Computed values

- KB2H7 in P212121: r2SCAN average volume per atom 10.6 A^3/atom
- Mg₃LuTlS₅ in P2₁/m, #11: r2SCAN+rVV10 average volume per atom 20.3 A^3/atom
- CoLi₂Cl₄ in Cmmm, #65: r2SCAN+U+rVV10 average volume per atom 18.6 A^3/atom
- AlSrGeH in P3̄m1, #164: r2SCANh average volume per atom 19.6 A^3/atom
- CsGaH2 in Cmcm: r2SCAN average volume per atom 22.5 A^3/atom
- zinc-blende AlP in F-43m: r2SCANh average volume per atom 20.5 A^3/atom
- TcMnO₃ in R3c, #161: PBE+U average volume per atom 11.3 A^3/atom
- MnRuAl in P3m1: r2SCAN average volume per atom 13.4 A^3/atom
- Ta₈TiTe in P4/nmm, #129: r2SCAN+rVV10 average volume per atom 18.8 A^3/atom
- TaBO₄ in I4̄, #82: r2SCAN average volume per atom 18.0 A^3/atom; vs experimental value: TaBO4 (I41/amd): volume = 8.82 Å³/atom (diffraction)
- CuReO4 in R3: r2SCAN average volume per atom 21.1 A^3/atom
- Na3UO4 in Cmmm: r2SCAN+U average volume per atom 13.6 A^3/atom